Simulation summary

LiNd$_{2}$AgBi$_{4}$ (#115)
functional: PET-OMat-S (machine-learned potential)
polycrystalline shear modulus in the Voigt-Reuss-Hill approximation: 25.18 GPa
Young's modulus (Voigt–Reuss–Hill average): 64.49 GPa
C$_{11}$: 87.63 GPa
C$_{12}$: 38.83 GPa
C$_{13}$: 37.53 GPa
C$_{33}$: 53.45 GPa

BaAl$_{2}$HfO$_{6}$ (#155), at 6 gigapascals
functional: PBE
atomic volume: 11 Å³ per atom

ordered Hg$_{0.5}$Zn$_{0.5}$Cl$_{2}$, 2D sheet, +3% in-plane uniaxial strain perpendicular to the shortest lattice vector, other dimensions fixed
functional: PBE
VBM depth below vacuum: 7.6 eV

ordered Hf$_{0.4}$Ti$_{0.6}$N (#166), +2.4% [0001] uniaxial strain
functional: PBEsol
lattice parameter a: 3.046 angstrom
unit-cell parameter c: 38.27 angstrom
mass per unit volume: 9.245 g/cm³
mean NN distance: 2.164 angstrom
shortest center-to-vertex distance in the Hf coordination polyhedron: 2.214 angstrom
longest center-to-vertex distance in the Hf coordination polyhedron: 2.229 angstrom

Hg$_{2}$MgSTe$_{2}$ (#44)
functional: SevenNet-0 (machine-learned potential)
K$_{0}$: 36 GPa

ScBi$_{2}$AlO$_{6}$ (#146), +3% (0001) biaxial strain
functional: PBE
lattice parameter a: 5.773 angstrom
mass per unit volume: 7.245 g/cm³
mean NN distance: 2.051 angstrom
shortest center-to-vertex distance in the O coordination polyhedron: 1.943 angstrom
longest center-to-vertex distance in the O coordination polyhedron: 2.066 angstrom

ordered Ge$_{0.5}$Si$_{0.5}$O$_{2}$ (#82), +1.5% (001) biaxial strain
functional: HSE06@PBE
computed smallest direct gap: 6.519 eV

GeHgTe$_{2}$ (#166)
functional: PBE
E$_{f}$: -0.1 eV/atom

tetragonal perovskite SrRuO$_{3}$ (#140)
functional: AM05
N(E) within ~0.2 eV of E$_{F}$: 0.591 states/eV per atom
spin polarization ratio near the Fermi energy: -20.08 %
maximum atom-resolved spin moment: 1.148 Bohr magnetons
observed: SrRuO3 (Pnma): ordered moment 1.4 μB (for Ru, neutron powder diffraction)

Sr$_{2}$ZrSnO$_{6}$ (#127)
functional: MACE-MPA-0 (machine-learned potential)
atomic volume: 14 Å³ per atom

theta-Al$_{2}$O$_{3}$, +1.5% (001) biaxial strain
functional: PET-OMAD-S (machine-learned potential)
atomic volume: 10 Å³ per atom
observed: unstrained Al2O3 (C2/m): volume 9.37 Å³/atom (diffraction)

Fe$_{4}$TeSO$_{12}$ (#65)
functional: PBEsol
atomic volume: 9 Å³ per atom